Computed values

| Compound | Space group | System | measured | Theory | Remark | Result |
|---|---|---|---|---|---|---|
| PtRb2F4Cl2 | I4/mmm | - | - | optB88-vdW | - | average electron effective mass 0.67 mₑ |
| Zn2PbSeTe2 | Cm | on the lattice of PbCd2SeTe2 | - | HSE06 | - | theoretical minimum direct band gap 1.930 eV |
| Hf2TaSn | Ama2 | - | - | r2SCAN | - | ρ 13.30 g/cc; average nearest-neighbor distance 2.801 Å; length of lattice vector a 5.468 Å; unit cell dimension b 7.877 Å; c-axis lattice parameter 7.612 Å; average distance between Hf and its 14 nearest neighbours 3.187 Å |
| IrHfCa | P4/nmm | - | - | PBEsol | - | ab-plane ρ × λ 12.70 10⁻¹⁶ Ω m²; ρ × λ parallel to the c axis 38.93 10⁻¹⁶ Ω m²; VRH Poisson's ratio 0.380; speed of sound (longitudinal, polycrystalline) 3.257 km s⁻¹; transverse wave speed cT in a polycrystalline solid 1.432 km s⁻¹; elastic Debye temperature θD 167.3 K |
| Mn2PtGe | P4/mmm | -1.2% uniaxial strain along [100] | - | SCAN | - | magnetic moment 1.99 μ_B/atom |
| Bi4Sb2S3 | P-3m1 | - | - | LDA | without LO-TO splitting | ω_max(Γ) 221 cm⁻¹ |
| Ag2Ba2S2Se | C2/m | +3% biaxial strain in the (001) plane | - | PBEsol | - | elastic strain energy 14.26 meV per atom; average in-plane stress (tensile positive) 2.672 GPa |
| CdMg3O4 | Imm2 | - | - | PET-MAD-S 1.6+D3(BJ) (machine-learned potential) | - | shear modulus (VRH average) 50.86 GPa; aggregate Young's modulus Y (VRH) 135.4 GPa; VRH Poisson's ratio 0.331; speed of sound (longitudinal, polycrystalline) 6.828 km s⁻¹; transverse wave speed cT in a polycrystalline solid 3.432 km s⁻¹; elastic Debye temperature θD 500.7 K |
| Rb3RhH6 | Fm-3m | -1.6% uniaxial strain along [110] | - | PBEsol | - | static εr 8.2 |
| RbTlHfF6 | P312 | - | - | PBEsol | - | theoretical band gap Eg 5.09 eV |
| SnCa6S8 | Fm-3m | - | - | RS-DDH | - | theoretical band gap Eg 2.63 eV |
| Ca2AuMg | P4/mmm | on the lattice of Ca2AuAg | - | HISS+SOC | - | theoretical band gap Eg 0.00 eV |
| GaIn2Y2N5 | R-3m | - | - | evGW0@r2SCAN | - | theoretical band gap Eg 1.98 eV |
| Rh3V | Pm-3m | -1.5% uniaxial strain along [111] | unstrained Rh3V (Pm-3m): volume 13.66 Å³/atom (diffraction) | rev-vdW-DF2 | - | V/N 13.4 Å^3/atom |
| In3NAs2 | P3m1 | - | - | PET-MAD-S 1.6 (machine-learned potential) | - | V/N 23.7 Å^3/atom |
| SrPdF6 | R-3m | - | - | r2SCAN | doubtful | directional harmonic mean hole mass ⟨1/mh*⟩⁻¹ 4.506 mₑ |